Calculated properties

In2IrBa (Cmcm, no. 63)
functional: r2SCAN meta-GGA
electrical resistivity along the a axis at room temperature: 26 uOhm cm
electrical resistivity along the b axis at room temperature: 75 uOhm cm
ρc(300 K): 32 uOhm cm

ZrTa2N (P4/nmm)
functional: PBEsol with spin–orbit coupling
electrical resistivity along the a axis at room temperature: 26 uOhm cm
ρc(300 K): 53 uOhm cm

Fe5SiB2 (I4/mcm)
functional: DFT (PBEsol)
electrical resistivity along the a axis at room temperature: 62 uOhm cm
ρc(300 K): 91 uOhm cm
experimental value: resistivity = 120 μΩ cm (polycrystal, 295 K)

TbCuSb2 (P4/nmm)
functional: r2SCAN meta-GGA
electrical resistivity along the a axis at room temperature: 14 uOhm cm
ρc(300 K): 100 uOhm cm

RhNiAs (P4/nmm, no. 129)
functional: r2SCAN meta-GGA
electrical resistivity along the a axis at room temperature: 12 uOhm cm
ρc(300 K): 16 uOhm cm

Sc5Sb4Te (I4/m)
functional: PBEsol with spin–orbit coupling
electrical resistivity along the a axis at room temperature: 20 uOhm cm
ρc(300 K): 19 uOhm cm

Ni6YSi4 (P-6m2, no. 187)
functional: r2SCAN meta-GGA
electrical resistivity along the a axis at room temperature: 32 uOhm cm
ρc(300 K): 17 uOhm cm

Hf5Ge3 (P6_3/mcm, no. 193)
functional: PBEsol with spin–orbit coupling
electrical resistivity along the a axis at room temperature: 56 uOhm cm
ρc(300 K): 24 uOhm cm
experimental value: resistivity = 127.7 μΩ cm, resistivity = 190 μΩ cm (polycrystal, 293 K, four-probe)